Simulation summary

Fe$_2$Ni$_3$V (space group P4/mmm) was studied in DFT-r2SCAN, where its density of states within about 0.2 eV of the Fermi level equals 0.648 states/eV per atom, its spin polarisation near the Fermi level equals -19.26 % and its largest spin moment on one atom equals 2.840 μB.

AlSiO3 (space group P-31m) (+1% biaxial strain in the (0001) plane) was studied in r2SCAN-L, where its volume equals 11 Å³ per atom.

Ca$_2$MnN$_3$ (space group P-1) was studied in PET-OMat-S (machine-learned potential), where its bulk modulus equals 98 GPa.

CaIrLaPt (space group Amm2) was studied in MACE-MPA-0 (machine-learned potential), where its volume equals 24 Å³ per atom.

C$_2$HfN$_5$Nb$_6$ (space group Imm2) was studied in DFT (LDA) (remark: doubtful: it includes the strain energy of another functional's geometry), where its formation energy equals -1.5 eV per atom.

UV$_2$ (space group P6/mmm) was studied in MS-PBEl, where its formation energy equals 0.5 eV per atom.

Within SevenNet-l3i5 (machine-learned potential), Al$_3$Hf$_4$Ti (space group Fmmm) is found to have a volume of 19 Å³ per atom.

TlNiInF6 (space group P312) (on the lattice of TlNiGaF6) was studied in CHGNet 0.3.0 (machine-learned potential), where its shear modulus (Hill average) equals 6.79 GPa, its Young's modulus (Hill average) equals 19.09 GPa, its elastic constant C11 equals 61.00 GPa, its elastic constant C12 equals 43.03 GPa, its elastic constant C13 equals 27.04 GPa and its elastic constant C33 equals 30.13 GPa.

Within DFT-r2SCAN, CaHfN$_2$ (space group R-3m) (R-3m order) is found to have a lattice constant a of 3.274 Å, a lattice constant c of 16.76 Å, a density of 7.895 g/cm³ and a mean distance to the nearest neighbour of 2.293 Å.

As$_3$GaIn$_7$P$_5$ (space group P3m1) was studied in SOGGA, where its volume equals 25 Å³ per atom.

Within TM, Hf$_3$PtS$_8$ (space group P-3m1) is found to have a mean electron effective mass of 0.61 electron masses.

Within DFT-PBEsol, InSnO3 (space group P-31m) (remark: doubtful) is found to have a mean electronic relative permittivity of 4.680 and a long-wavelength refractive index (mean over directions) of 2.163.

In experiments on NaCrS2 (O3-type layered, rhombohedral, R-3m), the ordered moment is 3 μB (for Cr, quoted experimental value). NaCrS2 (space group P-3m1) was studied in DFT-r2SCAN, where its elastic constant C44 equals 32.76 GPa, its largest spin moment on one atom equals 2.933 μB, its Poisson's ratio (Hill average) equals 0.236, its longitudinal speed of sound in a polycrystal equals 6.156 km/s, its transverse speed of sound in a polycrystal equals 3.620 km/s and its elastic Debye temperature equals 456.0 K.

Within DFT (LDA), AgCoTi$_6$ (space group I4/mmm) (remark: doubtful: it includes the strain energy of another functional's geometry) is found to have a formation energy of 0.0 eV per atom.

Within DFT-PBEsol, VMo3B4 (space group Cmc21) (Cmc21 order with 50% unlike pairs) is found to have a density of states within about 0.4 eV of the Fermi level of 0.521 states/eV per atom, a shear modulus (Hill average) of 181.4 GPa, a Young's modulus (Hill average) of 457.4 GPa, a highest zone-centre vibration of the computed cell of 735.6 cm⁻¹, an energy relative to the Pm order of 3.788 meV/atom and a Poisson's ratio (Hill average) of 0.260.

Within DFT-r2SCAN, a nanosheet of Ga$_2$InSe$_2$Te (+1% uniaxial strain in its plane, at right angles to a shortest lattice vector) is found to have a mean electron effective mass of 0.17 electron masses.

Within OFR2, Ba2YZrO6 (space group C2/m) (at 20 GPa) (remark: doubtful: the average over energy may be far from the value at the Fermi level itself, and can even change the other way) is found to have a density of states within about 0.2 eV of the Fermi level of 1.028 states/eV per atom.

La4AgSe7 (space group C2/m) was studied in DFT-PBEsol, where its formation energy equals -1.6 eV per atom.

Within DFT-r2SCAN, CoNiSi$_2$Ti$_2$ (space group R3m) (+2% biaxial strain in the (0001) plane) is found to have a volume of 15 Å³ per atom.

Within r2SCAN+SOC, Ba$_2$FeS$_6$Sr (space group I4/m) is found to have a net magnetic moment of 0.4 μB per atom.

MnAu2 (space group I4/mmm) was studied in DFT-PBEsol, where its volume equals 16 Å³ per atom.

NbPt$_4$S$_6$Se$_4$ (space group P3m1) (+2.4% uniaxial strain along [11-20]) was studied in r2SCAN+rVV10, where its volume equals 20 Å³ per atom.

Cu$_7$Pb (space group Fm-3m) was studied in DFT (LDA), where its formation energy equals 0.2 eV per atom.

HfTa$_2$W$_8$ (space group C2/m) (+0.75% uniaxial strain along [001]) was studied in DFT-r2SCAN, where its volume equals 17 Å³ per atom.